Computed values

With DFT-r2SCAN, we obtain for TaMo2Sn in P42/mmc a B_0 of 217 GPa.
Calculations on Co3 Fe1 Ni4 in I4/mmm with DFT-r2SCAN yield a B_0 of 216 GPa.
With DFT-r2SCAN, we obtain for ordered Hf0.5Ti0.5O2 in P2/c a B_0 of 167 GPa. In experiments on Hf0.5Ti0.5O2 (columbite-type (alpha-PbO2), disordered cations, Pbcn), the bulk modulus is 147 GPa (ceramic, 300 K, high-pressure x-ray diffraction).
With DFT-r2SCAN, we obtain for Suzuki-type Na6MgCl8 a B_0 of 24 GPa.
Calculations on ordered Ga0.25Al0.75N in Cm with DFT-r2SCAN yield a B_0 of 208 GPa.
Calculations on In3Ga3As2P4 in I-42d with DFT-r2SCAN yield a B_0 of 73 GPa.
Calculations on Sm3Ni6Sb5 in Pmmn with r²SCAN+rVV10 yield a B_0 of 108 GPa.
Calculations on Bi1 Li1 Pd1 in P6_3/mmc with DFT-r2SCAN yield a B_0 of 73 GPa.
With r²SCAN+U+rVV10, we obtain for F11 Fe1 O4 Sb2 in P1 a B_0 of 17 GPa.
Calculations on Ge1 Li1 in Cmcm with DFT-PBEsol yield a B_0 of 41 GPa.
With DFT-r2SCAN, we obtain for ordered Ge0.75Si0.25O2 in C2/m a B_0 of 266 GPa.
With DFT-r2SCAN, we obtain for Al3 Na3 O12 Te2 in Ia-3d a B_0 of 124 GPa.